Simulation summary

## La2Rh2Au in P4/mbm, #127, neutral La interstitial, simulation box of 30 atoms
PBEsol results
density of states within about 0.4 eV of the Fermi energy: 0.625 states/eV per atom

## Cu2Sb-type MnAlGe in P4/nmm
mBEEF results
density of states within about 0.4 eV of the Fermi energy: 0.331 states/eV per atom
degree of spin polarisation around EF: 30.89 %
largest atomic spin magnetic moment: 2.509 μB
experiment: ordered moment = 1.4 μB (powder, for Mn, neutron diffraction)

## Au4In2Sb in P21/m, #11, neutral Au monovacancy (10-fold site), simulation box of 28 atoms
PBEsol results
density of states within about 0.4 eV of the Fermi energy: 0.405 states/eV per atom

## ZrNiAuAl in P-6m2, #187, neutral Au monovacancy, simulation box of 32 atoms
r2SCAN+SOC results
density of states within about 0.4 eV of the Fermi energy: 0.486 states/eV per atom